Simulation summary

compound; symmetry; case; theory; cell volume per atom [Å³/atom]; lab value
trigonal BaSi2; P-3m1; +1.5% biaxial strain in the (0001) plane; rMS-RPBEl; 26; unstrained BaSi2 (P-3m1): volume 25.20 Å³/atom (diffraction)
RuHfTi4; P4/mmm; -; PET-MAD-S 1.6 (machine-learned potential); 17; -
InLuFr2I6; Fm-3m; -; LDA+SOC; 45; -
PbGe5C2; Pmm2; -; GFN1-xTB (tight binding); 19; -
In3Al5Cu2Ag2; Fmm2; -; HISS; 19; -
Ga2SSe2; I41md; -; PBEsol; 27; -
Cu2In; Cmcm; -; CHGNet 0.3.0 (machine-learned potential); 16; -
LaPdZnGe2; I-4m2; +1% biaxial strain in the (110) plane; BEEF-vdW; 20; -
Nb2C; P-3m1; -3.6% uniaxial strain along [0001]; optB88-vdW; 14; -
Cu2SrSiTe4; I222; -; r2SCAN; 30; -
MnCuYGe2; I-4m2; -; LDA; 16; -
fluorite-type SnO2; -; -; HSE06; 11; SnO2 (P42/mnm): volume 11.92 Å³/atom (diffraction)
InGeSb; Cm; -; PBEsol; 24; -
HfZrO4; Cmmm; -; PBEsol; 13; -
Nb2Hf2C3N; Pmmm; -; r2SCAN; 12; -
ScY5Se3S3; Cm; -; r2SCAN+rVV10; 22; -